{"compound": "CrCo₂Sn", "space_group": "Fm3̄m", "method": "DFT-r2SCAN", "Debye temperature (elastic) [K]": 444.0}
{"compound": "MgZn4S3Se2", "space_group": "R3m", "method": "DFT-r2SCAN", "Debye temperature (elastic) [K]": 318.5}
{"compound": "CdSiBr₆", "space_group": "R3̄", "method": "DFT-PBEsol", "Debye temperature (elastic) [K]": 190.3}
{"compound": "Ta₂Sn", "space_group": "I4/mmm", "method": "DFT-HSE06", "Debye temperature (elastic) [K]": 326.0}
{"compound": "Y₄SnWS₂", "space_group": "P2/m", "method": "DFT-r2SCAN", "Debye temperature (elastic) [K]": 270.9}
{"compound": "RbCaLuF₆", "space_group": "P6̄", "method": "DFT-PBEsol", "Debye temperature (elastic) [K]": 351.2}
{"compound": "Ni₃Cu₃Sn₂", "space_group": "Pmmm", "method": "DFT-r2SCAN", "Debye temperature (elastic) [K]": 314.7}
{"compound": "orthorhombic MoGe₂", "method": "DFT-r2SCAN", "Debye temperature (elastic) [K]": 503.8}
{"compound": "Ru₂RhAl", "space_group": "P4/mmm", "method": "DFT-r2SCAN", "Debye temperature (elastic) [K]": 431.6}
{"compound": "TiNi2Al5", "space_group": "P2/m", "method": "DFT-PBEsol", "Debye temperature (elastic) [K]": 488.0}
{"compound": "Hf₃V₂In₃", "space_group": "Immm", "method": "DFT-r2SCAN", "Debye temperature (elastic) [K]": 229.9}
{"compound": "La₄Au₃Ag", "space_group": "Pmm2", "method": "DFT-r2SCAN", "Debye temperature (elastic) [K]": 134.8}
{"compound": "SnSi₅", "space_group": "P2/c", "method": "GFN1-xTB (tight binding)", "Debye temperature (elastic) [K]": 416.3}
{"compound": "BaIn₂", "space_group": "P6/mmm", "method": "SG4", "Debye temperature (elastic) [K]": 186.9}
{"compound": "Li₄HfS₄", "space_group": "I4̄2m", "method": "DFT-PBEsol", "Debye temperature (elastic) [K]": 259.2}
{"compound": "Cu₂AlBSe₄", "space_group": "I4̄", "method": "DFT-r2SCAN", "Debye temperature (elastic) [K]": 342.3}
{"compound": "bct Sn", "space_group": "I4/mmm", "method": "DFT-PBEsol", "Debye temperature (elastic) [K]": 155.6, "experimental value": "Sn (white, I41/amd): Debye temperature 195 K (calorimetric, low-temperature limit)"}
{"compound": "Nb₃VPt₈", "space_group": "Immm", "method": "DFT-PBEsol", "Debye temperature (elastic) [K]": 243.0}
{"compound": "LaCrH₆", "space_group": "R3̄m", "method": "DFT-HSE06", "remark": "not the ground state", "Debye temperature (elastic) [K]": 458.7}
{"compound": "VAs₂", "space_group": "I4/mmm", "method": "DFT-PBEsol", "Debye temperature (elastic) [K]": 419.1}
{"compound": "YSc2Ge4", "space_group": "Immm", "method": "DFT-PBEsol", "Debye temperature (elastic) [K]": 317.0}
{"compound": "Nb₂Mg", "space_group": "I4/mmm", "method": "DFT-PBEsol", "Debye temperature (elastic) [K]": 336.2}
{"compound": "Pt₂NiAg₃", "space_group": "C2/m", "system": "lattice fixed to that of Pt₂NiCu₃", "method": "DFT-r2SCAN", "Debye temperature (elastic) [K]": 370.7}
{"compound": "LuAlB₂O₆", "space_group": "R3̄", "method": "DFT-PBEsol", "Debye temperature (elastic) [K]": 636.9}
{"compound": "HfZr2Pt4Ge4", "space_group": "Immm", "system": "on the lattice of HfZr2Ni4Ge4", "method": "DFT-PBEsol", "Debye temperature (elastic) [K]": 374.6}
{"compound": "IrGe", "space_group": "C2/m", "method": "DFT-r2SCAN", "Debye temperature (elastic) [K]": 343.1, "experimental value": "IrGe (Pnma): Debye temperature 160 K (polycrystal, calorimetric, T^3 term of normal-state low-temperature heat capacity)"}
{"compound": "YGeSi", "space_group": "Cmcm", "method": "DFT-r2SCAN", "Debye temperature (elastic) [K]": 391.0}
{"compound": "MnNiSn", "space_group": "F4̄3m", "method": "DFT-r2SCAN", "Debye temperature (elastic) [K]": 317.1}
{"compound": "BiAlO₃", "space_group": "P2₁/m", "method": "DFT-HSE06", "Debye temperature (elastic) [K]": 347.5}
{"compound": "ordered Rb₀.₅K₀.₅LiCdTe₂", "space_group": "C222", "method": "DFT-r2SCAN", "Debye temperature (elastic) [K]": 148.6}
{"compound": "SrSnTi₂O₆", "space_group": "R3", "method": "DFT-PBEsol", "Debye temperature (elastic) [K]": 397.4}
{"compound": "TaNb₂Cr₄Mo", "space_group": "Pmmm", "method": "DFT-PBEsol", "Debye temperature (elastic) [K]": 409.6}